DFT results

Formula, Space group, Case, expt., Method, Result
In2Ga3N5, No. 160, "Sn-on-In substitution (site 1 of 2), 12.5% Sn doping", -, GGA-PBEsol, lattice constant a 3.312 Å; lattice constant c 41.06 Å; mean distance from the doped site to its 4 nearest neighbours 2.057 Å; change in volume per atom 0.152 %
η-AuSn4, Ccce, -, "a = 6.516 Å (298 K, Bond X-ray diffractometry, on the paper's own axes); AuSn4 (η, PtSn4 type, Aea2): density = 9.2 g/cm³", GGA-PBE, lattice constant a 6.613 Å; lattice constant b 11.98 Å; lattice constant c 6.663 Å; density 8.451 g/cm³; mean distance to the nearest neighbour 2.915 Å; shortest distance between two atoms 2.915 Å
In3Ga2AlN6, P3m1, -, -, r²SCAN, lattice constant a 3.343 Å; lattice constant c 16.46 Å
MgCdS2, R3m, "As substituting for S (next to 3 Cd and 1 Mg), 1 in 14", -, GGA-PBE, lattice constant a 4.109 Å; lattice constant c 20.35 Å; mean distance from the doped site to its 4 nearest neighbours 2.609 Å; change in volume per atom 1.051 %
BaSrBi, No. 139, -, -, GGA-PBEsol, lattice constant a 5.080 Å; lattice constant c 18.55 Å; density 6.020 g/cm³; mean distance to the nearest neighbour 3.428 Å; shortest distance between two atoms 3.347 Å
nickel dibromide (NiBr2), No. 166, -, "a = 3.708 Å (CdCl2 type), density = 5.1 g/cm³", PBE+D3(BJ), lattice constant a 3.639 Å; lattice constant c 18.14 Å; density 5.232 g/cm³; mean distance to the nearest neighbour 2.528 Å; mean spacing of the layers 6.048 Å
FeNiB2, -, "(010) surface slab, around 9 Å in thickness, indices relative to the ordered structure's axes", -, GGA-PBEsol, lattice constant a 3.921 Å; lattice constant b 5.193 Å; mean distance to the nearest neighbour 1.919 Å; height between the outermost atoms 7.450 Å
Ge5Si5C2, No. 6, "Sb-on-Ge substitution (site 2 of 5), on 1 of 20 sublattice sites", -, GGA-PBEsol, lattice constant a 6.631 Å; lattice constant b 3.711 Å; lattice constant c 9.013 Å; mean distance from the doped site to its 4 nearest neighbours 2.558 Å; change in volume per atom 3.706 %
rocksalt calcium monoselenide, No. 225, -, "a = 5.91 Å (host lattice for dilute Eu2+ doping), density = 3.8 g/cm³", GGA-PBEsol, lattice constant a 5.876 Å; density 3.898 g/cm³; mean distance to the nearest neighbour 2.938 Å; mean distance from Ca to its 6 nearest neighbours 2.938 Å
Y2Sc5InN8, No. 21, "Cd-on-Sc substitution (site 4 of 4), on 1 of 10 sublattice sites", -, r²SCAN, lattice constant a 6.603 Å; lattice constant b 9.240 Å; lattice constant c 6.610 Å; mean distance from the doped site to its 6 nearest neighbours 2.444 Å; change in volume per atom 1.090 %
HfSiC2, No. 160, -, -, r²SCAN, lattice constant a 3.299 Å; lattice constant c 16.68 Å
La2Sb, No. 139, "As-on-Sb substitution, on 1 of 10 sublattice sites", -, r²SCAN, lattice constant a 4.633 Å; lattice constant c 18.23 Å; mean distance from the doped site to its 9 nearest neighbours 3.294 Å; change in volume per atom -1.296 %
TaNb2P3, No. 9, -, -, GGA-PBEsol, lattice constant a 4.690 Å; lattice constant b 14.07 Å; lattice constant c 6.108 Å; density 8.203 g/cm³; mean distance to the nearest neighbour 2.515 Å; β of the conventional cell 112.6 °
MnZn2Te3, No. 8, "Cl-on-Te substitution (next to 2 Mn and 2 Zn), on 1 of 18 sublattice sites", -, GGA-PBE, lattice constant a 7.618 Å; lattice constant b 13.23 Å; lattice constant c 4.354 Å; mean distance from the doped site to its 4 nearest neighbours 2.879 Å; change in volume per atom 0.128 %
PdSeS, P212121, "N substituting for S, 25% N", -, GGA-PBEsol, lattice constant a 5.544 Å; lattice constant b 5.622 Å; mean distance from the doped site to its 3 nearest neighbours 2.019 Å; change in volume per atom -8.183 %
Mg3Cu2As2Te, No. 123, -, -, GGA-PBEsol, lattice constant a 3.997 Å; lattice constant c 9.366 Å
FeCoC2O6, No. 148, "Ga-on-Co substitution, on 1 of 4 sublattice sites", -, LDA, lattice constant a 4.597 Å; lattice constant c 14.37 Å; mean distance from the doped site to its 6 nearest neighbours 1.980 Å; change in volume per atom 0.098 %
Nb2WMoS8, No. 156, -, -, PBE+D3(BJ), lattice constant a 3.223 Å; lattice constant c 23.97 Å
Ti4AgCu, No. 123, -, -, GGA-PBEsol, lattice constant a 2.902 Å; lattice constant c 11.18 Å; density 6.398 g/cm³; mean distance to the nearest neighbour 2.738 Å; shortest distance between two atoms 2.669 Å
BaAl4, No. 139, "Rb-on-Ba substitution, on 1 of 5 sublattice sites", -, GGA-PBEsol, lattice constant a 4.504 Å; lattice constant c 11.38 Å; mean distance from the doped site to its 16 nearest neighbours 3.543 Å; change in volume per atom 0.173 %
GaAlP2, P3m1, -, -, LDA, lattice constant a 3.821 Å; lattice constant c 6.296 Å; density 3.309 g/cm³; mean distance to the nearest neighbour 2.344 Å; shortest distance between two atoms 2.344 Å
LaPt2Si2, P4/nmm, -, "a = 4.282, c = 9.827 Å (CaBe2Ge2-type tetragonal, powder X-ray diffraction)", GGA-PBE, lattice constant a 4.323 Å; lattice constant c 9.887 Å
Co2Cu, No. 10, -, -, GGA-PBEsol, lattice constant a 4.324 Å; lattice constant b 2.454 Å; lattice constant c 6.062 Å; β of the conventional cell 91.39 °
gallium(III) arsenide (GaAs), No. 164, -, -, GGA-PBE, lattice constant a 3.776 Å; lattice constant c 6.420 Å
Pb2HfSnO6, No. 38, -, -, GGA-PBE, lattice constant a 4.162 Å; lattice constant b 8.277 Å; lattice constant c 8.346 Å
elemental iron (Fe), No. 166, "substitutional Co, biaxial ε_∥ = +4.5% on (111), 3.12% Co", -, GGA-PBEsol, lattice constant a 4.115 Å; lattice constant c 2.375 Å; mean distance from the doped site to its 8 nearest neighbours 2.466 Å; change in volume per atom 0.180 %
Si3C5, No. 215, "Al-on-C substitution (next to 1 C), on 1 of 40 sublattice sites", -, GGA-PBEsol, lattice constant a 4.212 Å; mean distance from the doped site to its nearest neighbour 1.877 Å; change in volume per atom 2.397 %
Mg4ZnO5, No. 166, "Li-on-Mg substitution (site 2 of 2), on 1 of 16 sublattice sites", -, GGA-PBEsol, lattice constant a 2.981 Å; lattice constant c 36.58 Å; mean distance from the doped site to its 6 nearest neighbours 2.153 Å; change in volume per atom -0.297 %
TaW, -, "(010) surface slab, approximately 9 Å thick, {110} in cubic notation", -, GGA-PBEsol, lattice constant a 3.206 Å; lattice constant b 4.508 Å; mean distance to the nearest neighbour 2.721 Å; height between the outermost atoms 6.889 Å
scandium(III) chloride (ScCl3), -, "Te-on-Cl substitution in a sheet, on 1 of 24 sublattice sites", -, GGA-PBE, lattice constant a 6.519 Å; height between the outermost atoms 3.463 Å; mean distance from the doped site to its 2 nearest neighbours 2.926 Å; change in area per atom 0.712 %
WMoGe2Si2, No. 12, -, -, GGA-PBEsol, lattice constant a 8.639 Å; lattice constant b 3.250 Å; lattice constant c 6.507 Å; density 9.445 g/cm³; mean distance to the nearest neighbour 2.629 Å; β of the conventional cell 112.1 °
Ga4Se3S, No. 156, "Br-on-Se substitution (site 2 of 3), on 1 of 12 sublattice sites", -, PBE+D3(BJ), lattice constant a 3.752 Å; lattice constant c 15.89 Å; mean distance from the doped site to its 3 nearest neighbours 2.697 Å; change in volume per atom 0.680 %